312 MAX phase Ti$_{3}$C$_{2}$Ge by r2SCAN+rVV10 => near-Fermi-level density of states (DOS, window half-width ≈ 0.4 eV) 0.306 states/eV per atom
CdZnSe2 [I-42d] by GAM => calculated E$_{g}$ 0.76 eV; vs experiment: CdZnSe2 (alloy, F-43m): band gap = 2.1 eV (experimental value quoted from Adachi's 2009 compilation)
Sn$_{2}$PtS$_{4}$Se$_{2}$ [C2/m], (100) in-plane biaxial strain of -1% by HSE06+D3(BJ) => calculated lowest direct bandgap 1.898 eV
Cs$_{4}$BeAs$_{2}$ [R$\bar{3}$m] by HSE06 (remark: without LO-TO splitting) => highest Γ-point phonon frequency 772 cm⁻¹